First-principles data

Within HSEsol, hexagonal ZnIn2S4 [#186] is found to have a theoretical E_g of 1.1 eV. Measurements on it find a band gap of 2.4 eV (hexagonal, powder, UV-vis diffuse reflectance).
The (001) surface plane of Sr2TaN3 [#15] (12.5 Å thin film) was studied in r2SCAN, where its theoretical E_g equals 2.2 eV.
Within AM05, FeCoPd2P2 [P-4m2] is found to have a theoretical E_g of 0.0 eV.
A (0001) film of Cr2Mn (about 12 Å thick ({111} on the underlying cubic axes)) was studied in HSE06, where its theoretical E_g equals 0.0 eV.
Pb2CdHgSn4Se8 [#10] was studied in HSE06, where its theoretical E_g equals 0.0 eV.
Within HSE06, Cu2InAlS4 [#42] is found to have a theoretical E_g of 1.8 eV.
Within LAK, the (001) surface of Pb3SeTe2 [Immm] (20.1 Å film) is found to have a theoretical E_g of 0.7 eV.
Within r²SCAN+SOC, the (110) surface plane of ScZrRuIr [#216] (4.5 Å thin film) is found to have a theoretical E_g of 0.0 eV.
Within r2SCAN, Ni5Ge [Cmme] is found to have a theoretical E_g of 0.0 eV.
FeRh2Sn [#139] was studied in PBEsol+DMFT, where its theoretical E_g equals 0.0 eV.
V5Ru2 [#12] was studied in HISS, where its theoretical E_g equals 0.0 eV.
Within HSE06, the (11-20) surface plane of BaNi3 [#166] (12.2 Å thin film) is found to have a theoretical E_g of 0.0 eV.
The (001) surface plane of In2Te [#12] (12.4 Å thin film) was studied in LDA, where its theoretical E_g equals 0.0 eV.
The (11-20) surface plane of SrNiCuSi [#160] (10.1 Å thin film) was studied in HSE06, where its theoretical E_g equals 0.0 eV.
The (100) surface of KLiZnTe2 [C2/m] (6.0 Å film) was studied in HSE06, where its theoretical E_g equals 2.3 eV.
Within HSE06, the (100) surface plane of Hf5C4N [#12] (14.1 Å thin film) is found to have a theoretical E_g of 0.0 eV.
The (11-20) surface plane of KIrS2 [#164] (14.7 Å thin film) was studied in PBEsol, where its theoretical E_g equals 0.5 eV.
Within PBEsol, the (100) surface plane of YMn2PN [#63] (3.6 Å thin film) is found to have a theoretical E_g of 0.0 eV.
Within rev-vdW-DF2, a two-dimensional crystal of HfTaV2S8 [#10] (1-layer-thick film) is found to have a theoretical E_g of 0.0 eV.
Within rVV10, the (110) surface plane of Al2CO [#122] (6.2 Å thin film) is found to have a theoretical E_g of 1.2 eV.
Within HSE06, a (10-10) thin film of Hf2Si (~12 Å thick) is found to have a theoretical E_g of 0.0 eV.
The (101) surface plane of Ag2HgI4 [#121] (22.6 Å thin film) was studied in HSE06, where its theoretical E_g equals 2.5 eV. Experimentally, Ag2HgI4 (I-4) has a band gap of 2.45 eV (nanostructure, diffuse reflectance).
Within optB88-vdW, the (100) surface plane of TaNb2Si2 [#127] (13.4 Å thin film) is found to have a theoretical E_g of 0.0 eV.
Within HISS, Ba5Bi2O2 [#12] is found to have a theoretical E_g of 1.6 eV.
Within HSE06, the (001) surface plane of Ba2SeTe [#59] (9.6 Å thin film) is found to have a theoretical E_g of 2.2 eV.
Within HSE12s, RuRhNi2 [I-4m2] is found to have a theoretical E_g of 0.0 eV.
The (110) surface plane of Sc5CoAg4 [#123] (4.6 Å thin film) was studied in PBEsol, where its theoretical E_g equals 0.0 eV.
The (11-20) surface of La2NiCuGe2 [P-6m2] (4.2 Å film) was studied in r²SCAN+rVV10, where its theoretical E_g equals 0.0 eV.
The (001) surface plane of SnGe2 [#63] (3.4 Å thick hydrogen-passivated film) was studied in HSE06, where its theoretical E_g equals 0.7 eV.
Within HSE06, a (10-10) thin film of Mg2Co3Ga (approximately 8 Å thick, indexed in the ordered unit cell, with Cu on the outermost Co sites) is found to have a theoretical E_g of 0.0 eV.
Within r2SCAN, Ti2Mo3Si3 [#72] is found to have a theoretical E_g of 0.0 eV.
Within HSE06, the (100) surface plane of Hg3Zn2Te5 [#5] (5.0 Å thin film) is found to have a theoretical E_g of 2.5 eV.